Within vdW-DF-cx, CrFe2Ir9 (P-3m1) is found to have a density of states within about 0.4 eV of the Fermi level of 1.071 states/eV per atom, a spin polarisation near the Fermi level of 19.88 % and a largest spin moment on one atom of 2.705 μB.
Al2SnSi3O11 (P1) was studied in r²SCAN+D3(BJ), where its volume equals 13.2 Å³ per atom.
CsNa2BiF6 (R3) was studied in PET-MAD-S 1.6 (machine-learned potential), where its energy of formation equals -2.85 eV per atom.
Mg2HgZnTeS3 (Cm) was studied in r2SCAN, where its energy of formation equals -1.00 eV per atom.
AlB2-type scandium diboride (uniaxial strain ε = +1.5% along [0001]) was studied in r2SCAN, where its computed band gap equals 0.00 eV. When unstrained ScB2 (P6/mmm) is measured, the band gap is 0 eV (a metal, no gap).
RuCoNiAl3 (P3m1) was studied in PET-OMat-S (machine-learned potential), where its volume equals 12.4 Å³ per atom.
ScTlSnBr6 (P312) was studied in r2SCAN (remark: without LO-TO splitting), where its top optical phonon equals 227 cm⁻¹.
Within r²SCAN+D3(BJ)-ATM, SrCaO2 (Pnma) is found to have a static permittivity of 14.9.
Within r²SCAN+rVV10, Y2Co4AlGa3 (Amm2) is found to have an energy of formation of -0.36 eV per atom.
Within r²SCAN+D3(BJ), C2Cl4S2 (P2_1/c) (pressure: 1.5 GPa) is found to have a computed band gap of 3.08 eV.
Within vdW-DF-cx, ZrPd2O6 (P-31m) is found to have an energy of formation of -1.48 eV per atom.
TaNi6Al (P4/mmm) was studied in MACE-MPA-0 (machine-learned potential) (remark: without LO-TO splitting), where its top optical phonon equals 296 cm⁻¹.
Within TASK, CsPbGaCl6 (P312) is found to have a computed smallest direct gap of 4.854 eV.
strontium orthogermanate (Sr2GeO4) (P2_1/m) (pressure: 4 GPa) was studied in r²SCANh, where its computed smallest direct gap equals 5.514 eV.
V3In (Pm-3n) was studied in MACE-MPA-0 (machine-learned potential) (remark: doubtful: the cell is unstable against strain in DFT), where its bulk modulus equals 150 GPa.
SrLuCuS3 (Cmcm) was studied in LDA, where its volume equals 19.6 Å³ per atom. Experimentally, SrLuCuS3 (Cmcm) has a volume of 21.15 Å³/atom (298 K, diffraction).
Within PBEsol+DMFT, La2Co4Bi3As (Amm2) is found to have a largest lasting moment of a d shell in the paramagnet of 0.619 μB, a largest instantaneous moment of a d shell of 1.499 μB and a mass enhancement of the quasiparticles of 1.925.
Within r2SCAN, BaHfAs2O8 (C2/m) (pressure: 8 GPa) (remark: without LO-TO splitting) is found to have a top optical phonon of 961 cm⁻¹.
calcium diantimonide (CaSb2) (Cmcm) was studied in MS0, where its computed band gap equals 0.00 eV. Experiment gives CaSb2 (P21/m) a band gap of 0 eV (a metal, no gap).
stishovite (silica) (P4_2/mnm) (uniaxial strain ε = -3% along [100]) was studied in HSE06, where its computed band gap equals 7.87 eV. Experimentally, unstrained SiO2 (P42/mnm) has an optical gap of 8.75 eV (single crystal, 290 K, optical absorption threshold).
zircon-type ZrSiO4 was studied in r2SCAN (remark: without LO-TO splitting), where its top optical phonon equals 1014 cm⁻¹. As measured, it has a highest zone-centre phonon of 1008 cm⁻¹ (zircon, tetragonal, Raman spectroscopy).
CdSc2O4 (P-42m) (same cell size and shape as CdGa2O4) was studied in HSE06, where its computed band gap equals 4.32 eV.
SrAl2S4 (I422) was studied in AM05 (remark: doubtful: it includes the strain energy of another functional's geometry), where its energy of formation equals -1.37 eV per atom.
K2TeO4 (I4/mmm) was studied in r2SCAN, where its hole mass (harmonic mean over directions) equals 2.207 m_e.